Computed values

Crystal; Symmetry; Case; experimental value; Functional; Remark; Result
monoclinic Ga2O3(100) slab; -; 11.9 Å film; bulk Ga2O3 (β, C2/m): optical gap 4.7 eV (single crystal, (100) face, UV transmission); PBEsol; -; calculated bandgap 2.2 eV
osbornite (TiN); -; chlorine on the nitrogen site, 1 in 16; -; PBEsol; -; "a-axis length 4.260 Å; avg. dopant–NN distance (6 neighbors) 2.361 Å; relative change in volume per atom 4.016 %"
orthorhombic MgSiN2; Pna21; Au substituting for Mg, 1 in 8; -; revTPSS; doubtful; "cell spin magnetic moment 0.264 μ_B; largest atomic spin magnetic moment 0.081 μ_B"
phenacite-type Ge3N4; -; neutral nitrogen vacancy defect (site 2 of 2), 28-atom cell, N-rich; -; r²SCAN; doubtful: it includes the strain energy of another functional's geometry; defect formation energy 3.2 eV
Mn2V2O7; No. 12; -; -; WC; doubtful: it includes the strain energy of another functional's geometry; heat of formation -2.3 eV atom⁻¹
In3Ga2AlN6; Cm; neutral Ga-on-In antisite (site 1 of 3), 36-atom cell, from the pure elements; -; PBEsol; -; defect formation energy -1.4 eV
Mg3Al3Cd; No. 8; -; -; PET-OMat-S (machine-learned potential); -; heat of formation 0.0 eV atom⁻¹
NbSiC2(11-20) slab; No. 160; 9.6 Å film; -; PBEsol; -; DOS within ~0.2 eV of E_F 0.323 states/eV per atom
ordered Na0.5Li0.5Ta0.5Nb0.5S3; No. 146; -; -; PET-OMat-S (machine-learned potential); doubtful: the cell is unstable against strain in DFT; "elastic constant C11 79.82 GPa; elastic constant C12 35.74 GPa; elastic constant C13 28.06 GPa; elastic constant C33 67.96 GPa; elastic constant C44 0.81 GPa"
RbKS3; No. 36; -; -; HSE06@PBE; -; calculated bandgap 2.4 eV
NaLaHf2O6; No. 121; -; -; r²SCAN; doubtful; effective mass of electrons 1.25 mₑ
InGaN2; Cm; -; In0.5Ga0.5N (alloy, wurtzite, P63mc): band gap 1.75 eV (film, 295 K, optical absorption); PBE; -; calculated lowest direct band-gap energy E_dir 0.346 eV
ordered Cd0.25Hg0.25Zn0.5S; No. 160; neutral cadmium vacancy defect, 32-atom cell; -; AM05; doubtful: the moment doesn't fit the electron count, so bands are partly filled on this k-mesh; "cell spin magnetic moment 0.855 μ_B; largest atomic spin magnetic moment 0.149 μ_B"
ZrPtSe4; -; ultrathin sheet; -; HSE06@PBE; -; calculated bandgap 0.7 eV
Hf2CN; No. 123; -; -; PBEsol; -; "DOS within ~0.2 eV of E_F 0.216 states/eV per atom; mean Fermi velocity ⟨v_F⟩ 9.057 10⁵ m/s"
Si2GeN4; P21/m; C substituting for N (site 4 of 4), 1 in 16; -; PBE+D3(BJ); -; "cell spin magnetic moment 1 μ_B; largest atomic spin magnetic moment 0.764 μ_B"